Computed values

Within LAK, antifluorite diberyllium carbide is found to have an effective isotropic shear modulus μ of 251 GPa, an isotropic modulus of elasticity E of 539 GPa, a polycrystalline Poisson's ratio ν of 0.0727, a stiffness matrix element C11 of 614 GPa, a stiffness matrix element C12 of 8.3 GPa and a stiffness matrix element C13 of 8.3 GPa. When it is measured, the Young's modulus is 314.4 GPa (CaF2 type) and the Poisson's ratio is 0.1 (ceramic, 298 K, hot pressed, 92% dense, 90-96% pure).

corundum-type vanadium trioxide was studied in AM05, where its effective isotropic shear modulus μ equals 121 GPa, its isotropic modulus of elasticity E equals 312 GPa, its polycrystalline Poisson's ratio ν equals 0.292, its stiffness matrix element C11 equals 361 GPa, its stiffness matrix element C12 equals 159 GPa and its stiffness matrix element C13 equals 201 GPa. In the lab, V2O3 (R-3c) shows a shear modulus of 80.18 GPa (α-Al2O3 type (trigonal), single crystal, 273 K, Hill average, ultrasonic pulse), a Poisson's ratio of 0.294 (α-Al2O3 type (trigonal), single crystal, 298 K, Hill average, ultrasonic pulse), a C11 of 216 GPa (trigonal, single crystal, 293 K, ultrasonic), a C12 of 71.5 GPa (high-temperature metallic phase, 298 K) and a C13 of 148 GPa (trigonal, single crystal, 293 K, ultrasonic).

dinickel orthosilicate spinel was studied in r2SCAN+D4, where its effective isotropic shear modulus μ equals 110 GPa, its isotropic modulus of elasticity E equals 286 GPa, its polycrystalline Poisson's ratio ν equals 0.299, its stiffness matrix element C11 equals 391 GPa, its stiffness matrix element C12 equals 160 GPa and its stiffness matrix element C13 equals 160 GPa. Measurements on it find a shear modulus of 106 GPa (spinel, single crystal, 298 K), a C11 of 366 GPa (single crystal, 293 K, Brillouin spectroscopy) and a C12 of 155 GPa (spinel, single crystal, 298 K). Measurements on Ni2SiO4 (olivine, Pnma) find a Poisson's ratio of 0.29 (single crystal, 298 K, Hill average of single-crystal constants, Brillouin scattering).

half-Heusler BiPdEr was studied in RPBE, where its effective isotropic shear modulus μ equals 34.9 GPa, its isotropic modulus of elasticity E equals 90.4 GPa, its polycrystalline Poisson's ratio ν equals 0.296, its stiffness matrix element C11 equals 116 GPa, its stiffness matrix element C12 equals 52.8 GPa and its stiffness matrix element C13 equals 52.8 GPa. Experimentally, it has a Young's modulus of 110 GPa (half-Heusler, polycrystal, PEM).

Within r2SCANh, copper(I) chromite (CuCrO2) in R-3m, rhombohedral is found to have an effective isotropic shear modulus μ of 62.0 GPa, an isotropic modulus of elasticity E of 167 GPa, a polycrystalline Poisson's ratio ν of 0.344, a stiffness matrix element C11 of 253 GPa, a stiffness matrix element C12 of 83.7 GPa and a stiffness matrix element C13 of 134 GPa. In the lab, CuCrO2 (R-3m) shows a C11 of 242 GPa (experimental value quoted from Aktas et al.).

Within r2SCAN+rVV10, chalcopyrite CGSe is found to have an effective isotropic shear modulus μ of 32.1 GPa, an isotropic modulus of elasticity E of 83.9 GPa, a polycrystalline Poisson's ratio ν of 0.309, a stiffness matrix element C11 of 99.7 GPa, a stiffness matrix element C12 of 59.5 GPa and a stiffness matrix element C13 of 60.3 GPa.

Within revTPSS, palladium (Pd) is found to have an effective isotropic shear modulus μ of 58.1 GPa, an isotropic modulus of elasticity E of 159 GPa, a polycrystalline Poisson's ratio ν of 0.369, a stiffness matrix element C11 of 242 GPa, a stiffness matrix element C12 of 183 GPa and a stiffness matrix element C13 of 183 GPa. Measurements on it find a shear modulus of 43.6 GPa (fcc, 298 K, annealed), a Young's modulus of 117 GPa (cold worked), a Poisson's ratio of 0.393 (polycrystal, static optical interferometry), a C11 of 226 GPa (fcc, single crystal, 298 K) and a C12 of 176.1 GPa (fcc, 0 K).

Within r2SCAN+rVV10, skutterudite Ru4LaP12 is found to have an effective isotropic shear modulus μ of 112 GPa, an isotropic modulus of elasticity E of 277 GPa, a polycrystalline Poisson's ratio ν of 0.240, a stiffness matrix element C11 of 322 GPa, a stiffness matrix element C12 of 105 GPa and a stiffness matrix element C13 of 105 GPa.

common salt (NaCl) was studied in SCAN, where its effective isotropic shear modulus μ equals 18.9 GPa, its isotropic modulus of elasticity E equals 47.0 GPa, its polycrystalline Poisson's ratio ν equals 0.245, its stiffness matrix element C11 equals 67.7 GPa, its stiffness matrix element C12 equals 12.4 GPa and its stiffness matrix element C13 equals 12.4 GPa. In the lab, it shows a shear modulus of 14.71 GPa (300 K, isotropic average from single-crystal constants), a Young's modulus of 40 GPa (rock salt), a Poisson's ratio of 0.26 (single crystal, 300 K, isotropic average of handbook single-crystal elastic constants), a C11 of 49 GPa (rock salt) and a C12 of 12.4 GPa (cubic, single crystal).

A15 trichromium silicide was studied in vdW-DF2, where its effective isotropic shear modulus μ equals 132 GPa, its isotropic modulus of elasticity E equals 330 GPa, its polycrystalline Poisson's ratio ν equals 0.249, its stiffness matrix element C11 equals 422 GPa, its stiffness matrix element C12 equals 117 GPa and its stiffness matrix element C13 equals 117 GPa. Experiment gives Cr3Si (Pm-3n) a shear modulus of 137 GPa, a Young's modulus of 351 GPa, a Poisson's ratio of 0.286, a C11 of 415.5 GPa (single crystal, ultrasonic wave speeds) and a C12 of 98.7 GPa.

Within SCAN, rocksalt caesium fluoride is found to have an effective isotropic shear modulus μ of 11.2 GPa, an isotropic modulus of elasticity E of 29.6 GPa, a polycrystalline Poisson's ratio ν of 0.321, a stiffness matrix element C11 of 54.7 GPa, a stiffness matrix element C12 of 14.1 GPa and a stiffness matrix element C13 of 14.1 GPa. Measurements on it find a shear modulus of 9.61 GPa (NaCl structure, polycrystal, 298 K, Voigt-Reuss-Hill average of single-crystal constants, from single-crystal elastic constants), a Young's modulus of 25.41 GPa (NaCl structure, polycrystal, 298 K, Voigt-Reuss-Hill average of single-crystal constants, from single-crystal elastic constants), a Poisson's ratio of 0.318 (Voigt-Reuss-Hill average of Haussühl's measured elastic constants), a C11 of 44.06 GPa (NaCl structure) and a C12 of 12.45 GPa (300 K).

Within PBE0, BIBO (BIBO) is found to have an effective isotropic shear modulus μ of 28.8 GPa, an isotropic modulus of elasticity E of 73.0 GPa, a polycrystalline Poisson's ratio ν of 0.268, a stiffness matrix element C11 of 186 GPa, a stiffness matrix element C12 of 70.0 GPa and a stiffness matrix element C13 of 62.7 GPa.

m-zirconium oxide was studied in revPBE+D3, where its effective isotropic shear modulus μ equals 87.3 GPa, its isotropic modulus of elasticity E equals 220 GPa, its polycrystalline Poisson's ratio ν equals 0.259, its stiffness matrix element C11 equals 280 GPa, its stiffness matrix element C12 equals 154 GPa and its stiffness matrix element C13 equals 64.0 GPa. Experiment gives it a shear modulus of 96 GPa (monoclinic, polycrystal, 298 K), a Young's modulus of 245 GPa (monoclinic) and a Poisson's ratio of 0.3 (monoclinic, ceramic).

hcp holmium was studied in GGA-PBE, where its effective isotropic shear modulus μ equals 28.2 GPa, its isotropic modulus of elasticity E equals 69.4 GPa, its polycrystalline Poisson's ratio ν equals 0.229, its stiffness matrix element C11 equals 79.6 GPa, its stiffness matrix element C12 equals 23.7 GPa and its stiffness matrix element C13 equals 23.0 GPa. When it is measured, the shear modulus is 26.7 GPa (hcp), the Young's modulus is 67 GPa (298 K), the Poisson's ratio is 0.231 (hcp, 300 K), the C11 is 76.12 GPa (α, hcp, single crystal, 300 K, adiabatic), the C12 is 25.6 GPa (single crystal) and the C13 is 21.5 GPa (hcp, 300 K).

Within GGA-PBEsol, α-elemental tantalum is found to have an effective isotropic shear modulus μ of 68.9 GPa, an isotropic modulus of elasticity E of 186 GPa, a polycrystalline Poisson's ratio ν of 0.351, a stiffness matrix element C11 of 286 GPa, a stiffness matrix element C12 of 170 GPa and a stiffness matrix element C13 of 170 GPa. As measured, it has a shear modulus of 68.9 GPa (fiber), a Young's modulus of 190 GPa (wire, 0.08 mm diameter), a Poisson's ratio of 0.342 (bcc), a C11 of 266.8 GPa (bcc, single crystal, 300 K, adiabatic) and a C12 of 157.4 GPa (single crystal, 300 K, adiabatic).

delta-molybdenum mononitride in P6_3mc, hexagonal was studied in r2SCAN+D4, where its effective isotropic shear modulus μ equals 209 GPa, its isotropic modulus of elasticity E equals 528 GPa, its polycrystalline Poisson's ratio ν equals 0.259, its stiffness matrix element C11 equals 565 GPa, its stiffness matrix element C12 equals 251 GPa and its stiffness matrix element C13 equals 228 GPa. As measured, it has a shear modulus of 190 GPa (ultrasonic sound velocities).

rocksalt lithium hydride was studied in rVV10, where its effective isotropic shear modulus μ equals 42.3 GPa, its isotropic modulus of elasticity E equals 91.6 GPa, its polycrystalline Poisson's ratio ν equals 0.0822, its stiffness matrix element C11 equals 79.5 GPa, its stiffness matrix element C12 equals 15.0 GPa and its stiffness matrix element C13 equals 15.0 GPa. As measured, it has a shear modulus of 36 GPa (isotropic average of measured elastic constants), a Young's modulus of 78.1 GPa (polycrystal, 298 K, 6Li isotope, ultrasound), a Poisson's ratio of 0.106 (isotropic average of measured elastic constants), a C11 of 67.5 GPa (NaCl type, single crystal, 298 K, 7Li isotope, ultrasonic) and a C12 of 15.4 GPa (single crystal, 298 K, 7Li isotope, adiabatic).

Within optB88-vdW, indium monoarsenide (InAs) is found to have an effective isotropic shear modulus μ of 24.7 GPa, an isotropic modulus of elasticity E of 63.5 GPa, a polycrystalline Poisson's ratio ν of 0.287, a stiffness matrix element C11 of 70.9 GPa, a stiffness matrix element C12 of 39.0 GPa and a stiffness matrix element C13 of 39.0 GPa. In the lab, it shows a shear modulus of 29.5 GPa (isotropic average of measured elastic constants), a Young's modulus of 76 GPa (polycrystal), a Poisson's ratio of 0.282 (isotropic average of measured elastic constants), a C11 of 83.29 GPa (zinc blende, 300 K) and a C12 of 45.26 GPa.

potassium metaniobate (KNbO3) in Pm-3m, cubic was studied in BLYP, where its effective isotropic shear modulus μ equals 109 GPa, its isotropic modulus of elasticity E equals 268 GPa, its polycrystalline Poisson's ratio ν equals 0.231, its stiffness matrix element C11 equals 354 GPa, its stiffness matrix element C12 equals 71.6 GPa and its stiffness matrix element C13 equals 71.6 GPa. As measured, KNbO3 (Pm-3m) has a C11 of 255 GPa (cubic, high-temperature cubic phase) and a C12 of 80 GPa (cubic perovskite).

samarium scandium oxide (SmScO3) in Pnma, orthorhombic was studied in BEEF-vdW, where its effective isotropic shear modulus μ equals 81.7 GPa, its isotropic modulus of elasticity E equals 209 GPa, its polycrystalline Poisson's ratio ν equals 0.278, its stiffness matrix element C11 equals 285 GPa, its stiffness matrix element C12 equals 107 GPa and its stiffness matrix element C13 equals 113 GPa.

Bi12GeO20 in I23, cubic was studied in r2SCAN+rVV10, where its effective isotropic shear modulus μ equals 36.8 GPa, its isotropic modulus of elasticity E equals 93.6 GPa, its polycrystalline Poisson's ratio ν equals 0.272, its stiffness matrix element C11 equals 140 GPa, its stiffness matrix element C12 equals 32.6 GPa and its stiffness matrix element C13 equals 32.6 GPa. When it is measured, the shear modulus is 34.95 GPa (cubic, single crystal, 295 K, Hill average of single-crystal constants, adiabatic, resonance), the Young's modulus is 82 GPa, the Poisson's ratio is 0.216 (cubic, single crystal, 295 K, Hill average of single-crystal constants, adiabatic, resonance), the C11 is 128 GPa (single crystal, 300 K) and the C12 is 29.42 GPa (single crystal).

hexagonal chromium(I) hydride was studied in SCAN, where its effective isotropic shear modulus μ equals 106 GPa, its isotropic modulus of elasticity E equals 233 GPa, its polycrystalline Poisson's ratio ν equals 0.0973, its stiffness matrix element C11 equals 229 GPa, its stiffness matrix element C12 equals 13.8 GPa and its stiffness matrix element C13 equals 42.6 GPa.

hawleyite (cadmium(II) sulfide) was studied in BEEF-vdW, where its effective isotropic shear modulus μ equals 16.2 GPa, its isotropic modulus of elasticity E equals 43.9 GPa, its polycrystalline Poisson's ratio ν equals 0.354, its stiffness matrix element C11 equals 62.2 GPa, its stiffness matrix element C12 equals 43.9 GPa and its stiffness matrix element C13 equals 43.9 GPa. Experiment gives CdS (P63mc) a Young's modulus of 42 GPa. Experiment gives CdS (hexagonal, P63mc) a shear modulus of 15 GPa (293 K, polycrystal average from single-crystal data) and a Poisson's ratio of 0.38 (polycrystal, 293 K).

lanthanum calcium oxoborate (Ca4LaO(BO3)3) in Cm, monoclinic was studied in HSEsol, where its effective isotropic shear modulus μ equals 42.6 GPa, its isotropic modulus of elasticity E equals 113 GPa, its polycrystalline Poisson's ratio ν equals 0.323, its stiffness matrix element C11 equals 166 GPa, its stiffness matrix element C12 equals 70.7 GPa and its stiffness matrix element C13 equals 86.3 GPa.